Simulation summary

Within GGA-PBEsol, EuPtAlGa2 (Imm2) is found to have a formation energy per atom of -0.79 eV per atom.

Within LDA, trigonal Hf₃V₂ (P3m1) is found to have a calculated bandgap energy of 0.00 eV.

Within r²SCAN, monoclinic In₃AlSb₂As₂ (C2) is found to have an atomic volume of 30.1 Å³/atom.

Within GGA-PBEsol, hexagonal CsCdBr₃ (cesium cadmium tribromide) (P6₃/mmc) (-0.5% strain applied along the [0001] axis) is found to have an average transverse strain of 0.085 %.

cubic titanium(IV) oxide (Fm3̄m) was studied in HSE03, where its calculated bandgap energy equals 2.37 eV. Experiment gives TiO2 (phase not stated) a band gap of 3.1 eV (298 K).

Within PBE+D3(BJ), trigonal ordered AlSe₀.₇₅S₀.₂₅ (P3m1) (remark: without LO-TO splitting) is found to have an ω_max(Γ) of 471 cm⁻¹.

Within TPSS, trigonal La₂O₂Se (lanthanum oxyselenide) (P3̄m1) (-1% strain applied along the [0001] axis) is found to have an electron effective mass of 0.87 m₀.

Mg6ZnS7 (R-3m) (-2% uniaxial strain along [0001]) was studied in GGA-PBEsol (remark: doubtful: the result may have an error that comes from the set-up or the analysis), where its electron effective mass equals 0.40 m₀.

Within PET-OMat-S (machine-learned potential), rhombohedral InGaPAs (R3m) (lattice parameters set to InGaPSb values) is found to have a bulk modulus B of 32 GPa.

Within PBE+D3(BJ), monoclinic InGa₂BN₄ (Cm) (pressurized to 5 GPa) is found to have an atomic volume of 10.7 Å³/atom.

tetragonal perovskite potassium metaniobate was studied in GGA-PBE, where its atomic volume equals 13.4 Å³/atom. Measurements on KNbO3 (P4mm) find a volume of 12.98 Å³/atom (diffraction).

monoclinic AgP₂ (silver diphosphide) (P2₁/c) (shear strain of +3% between the [001] and [010] directions) was studied in GGA-PBE, where its energy relative to the unstrained structure equals 2.595 meV/atom and its shear stress equals 1.429 GPa.

CaAl2ZrO6 (P4/mmm) was studied in GGA-PBEsol, where its hole effective mass (harmonic mean over directions) equals 0.766 m₀.

Within HSE06@PBE, AlBNP (P-6m2) (-2% biaxial strain in the (0001) plane) is found to have a calculated bandgap energy of 0.39 eV.

Within LDA, a 2D sheet of HfPtSe₂Te₂ (remark: doubtful) is found to have an electron affinity of 4.79 eV.

Within MACE-MPA-0+D3(BJ) (machine-learned potential), orthorhombic AlB₃N₄ (Pmm2) (pressurized to 1.5 GPa) is found to have an atomic volume of 9.8 Å³/atom.

Within PBE0, orthorhombic BaCaHf₂O₆ (Amm2) is found to have a calculated direct gap Eg,dir of 6.456 eV.

Within GGA-PBE, monoclinic Sn₄Ge₃ (C2/m) (biaxially strained by -1.2% in the (010) plane) (remark: doubtful) is found to have an energy relative to the unstrained structure of 1.285 meV/atom.

Within GLLB-SC, chalcopyrite CuBS₂ ((001) plane strained biaxially by +2.4%, remaining dimensions unchanged) is found to have an electron effective mass of 0.43 m₀.

CdPb3SeTe3 (P4/mmm) (on the lattice of CdHg3SeTe3) was studied in LDA (remark: doubtful), where its DOS near EF (about ±0.2 eV) equals 0.075 states/eV per atom.

Within GGA-PBEsol, RhO2 (Fm-3m) is found to have an a-axis length of 4.846 Å, a calculated density of 7.873 g/cm³ and an avg. NN distance rNN of 2.098 Å. Experimentally, RhO2 (P42/mnm) has a density of 7.19 g/cm³.

A 2D sheet of InF (indium(I) fluoride) was studied in GLLB-SC, where its electron effective mass equals 0.48 m₀.

Within GGA-PBE, shandite Co₃Sn₂S₂ (nonmagnetic calculation) (remark: doubtful: it includes the strain energy of another functional's geometry) is found to have an energy relative to the ferromagnetically initialized state of 15.78 meV per Co atom.

Within Tersoff (force field), beta-gallium mononitride (biaxially strained by +0.75% in the (001) plane) is found to have an atomic volume of 11.4 Å³/atom. As measured, unstrained GaN (P63mc) has a volume of 11.52 Å³/atom (diffraction).